Calculated properties

## Ge2CO2 (space group #119)
GW (G₀W₀@PBE) results
calculated energy band gap: 2.8 eV

## PbSiN2 (space group P3m1), +1% biaxial strain in the (0001) plane
HSE06@PBE results
calculated energy band gap: 1.5 eV

## InS (space group #194), P63/mmc starting geometry
GW (G₀W₀@PBE) results
calculated energy band gap: 1.5 eV
lab value: InS (β, orthorhombic, Pnnm): band gap = 2.07 eV (indirect)

## TlScTe2 (space group #166)
DFT-PBEsol results
calculated energy band gap: 0.0 eV

## VHfCN (space group #160), (0001)-plane biaxial strain: -1.5%
DFT-r2SCAN results
calculated energy band gap: 0.0 eV

## ordered Sn0.2Si0.8C (space group #119), (001)-plane biaxial strain: -1.5%
PBE0 results
calculated energy band gap: 2.5 eV

## ordered Hf0.5Ti0.5O2 (space group #115)
HSE03 results
calculated energy band gap: 3.7 eV
lab value: Hf0.5Ti0.5O2 (orthorhombic, Pbcn): optical gap = 3.42 eV (film, annealed, indirect allowed transition, XPS Hf:Ti 0.38:0.62, optical absorption)

## half-Heusler NiMnSb, pressurized to 20 GPa
DFT-r2SCAN results
calculated energy band gap: 0.0 eV
lab value: NiMnSb (C1_b half-Heusler, F-43m) at ambient pressure: band gap = 0 eV (metallic, no gap)

## SnZnSSe (space group #187)
HSE06@PBE results
calculated energy band gap: 1.9 eV

## anatase HfO2
PBE0@PBE results
calculated energy band gap: 7.0 eV
lab value: HfO2 (amorphous): band gap = 5.7 eV (electron energy loss spectroscopy)

## CoInSn2 (space group #187)
DFT (LDA) results
calculated energy band gap: 0.0 eV

## SnGeSi2O8 (space group #10), (001)-plane biaxial strain: +1.5%
HSE06@PBE results
calculated energy band gap: 4.2 eV

## PtCoSi2 (space group P21)
DFT-PBE results
calculated energy band gap: 0.0 eV

## Ba2YNbO6 (space group #225), (001)-plane biaxial strain: -0.75%
HSE06@PBE results
calculated energy band gap: 4.9 eV
lab value: unstrained Ba2YNbO6 (Fm-3m): band gap = 3.8 eV (powder, diffuse reflectance)

## Pb3ZrTi2O9 (space group #25)
DFT-PBEsol results
calculated energy band gap: 2.1 eV

## GeSi3 (space group C2)
DFT-r2SCAN results
calculated energy band gap: 0.0 eV